Calculated properties

With HSE06+D3(BJ), we obtain for C9H5N [P-1] (+1.5% biaxial strain in the (001) plane, other dimensions held) a calculated band gap of 3.8 eV.
With TPSS, we obtain for Ru3ZrN4 [Cmmm] (at 6 GPa) a calculated band gap of 0.0 eV.
Calculations on AuSb3O6 [P2/m] (at 5 GPa) with HSE06 yield a calculated band gap of 1.4 eV.
As measured, CdO (Fm-3m) has an optical gap of 2.2 eV. With HSEsol, we obtain for CsCl-type CdO a calculated band gap of 0.0 eV.
Calculations on CdAgSbS4 [P1] with r²SCAN50 yield a calculated band gap of 3.7 eV.
Calculations on GaY [Cmcm] (-2% uniaxial strain along [100]) with HSE12s yield a calculated band gap of 0.0 eV.
Calculations on RbK2Cu3P2 [R-3m] (+2.25% uniaxial strain along [11-20]) with r2SCAN yield a calculated band gap of 1.4 eV.
Experimentally, unstrained TiS3 (P21/m) has a band gap of 0.9 eV (77 K, photocurrent spectroscopy). With r²SCAN50, we obtain for TiS3 [P21/m] (+3% shear strain between [010] and [001]) a calculated band gap of 3.5 eV.
Calculations on Co2V3 [P4/mmm] with PBEsol+DMFT yield a calculated band gap of 0.0 eV.
Calculations on ZrHfSr3O7 [I4mm] with r2SCAN yield a calculated band gap of 3.9 eV.
Calculations on ordered Ta1.5Nb0.5O5 [Cm] (+1.6% biaxial strain in the (001) plane) with evGW@r²SCAN yield a calculated band gap of 3.6 eV.
With PBEsol, we obtain for LiAgPb2S3 [Cm] a calculated band gap of 0.4 eV.
Calculations on SnZnCl6 [P312] with PBEsol+U+SOC yield a calculated band gap of 1.2 eV.
With sX-LDA, we obtain for WGeO4 [Pnna] (+2% biaxial strain in the (001) plane, other dimensions held) a calculated band gap of 1.7 eV.
In the lab, unstrained Al2SiO5 (kyanite, P-1) shows a band gap of 9.4 eV (300 K, normal-incidence specular reflectance). Calculations on kyanite (Al2SiO5) [P-1] (-2.4% biaxial strain in the (100) plane) with HSE06 yield a calculated band gap of 8.0 eV.
Calculations on W2SSe2Te [P3m1] (+0.8% biaxial strain in the (0001) plane) with GW (G0W0@r²SCAN) yield a calculated band gap of 1.0 eV.
Experiment gives unstrained Sb2Te3 (rhombohedral tetradymite-type, R-3m) a band gap of 0.26 eV (4.2 K, tunnelling spectroscopy). Calculations on Sb2Te3 [R-3c] (-1% uniaxial strain along [1-100]) with r2SCAN yield a calculated band gap of 0.6 eV.
With MGGAC, we obtain for AlBNP [C2/m] (on the lattice of GaBNP) a calculated band gap of 2.0 eV.
Calculations on Zn2Mg4Se5Te [P3m1] with HSE06 yield a calculated band gap of 1.9 eV.
Calculations on ordered PbAs0.5P0.5 [Amm2] with BEEF-vdW yield a calculated band gap of 0.0 eV.
With PBEsol+DMFT, we obtain for IrFeYSi2 [I-4m2] a calculated band gap of 0.0 eV.
With LDA, we obtain for RuP [Pnma] (at 4 GPa) a calculated band gap of 0.0 eV.
With HSE06, we obtain for TiTaNbHfC4 [P-1] (-0.8% biaxial strain in the (100) plane) a calculated band gap of 0.0 eV.
With SOGGA11, we obtain for M-type TaLuO4 [C2/c] (-0.5% biaxial strain in the (001) plane) a calculated band gap of 4.4 eV.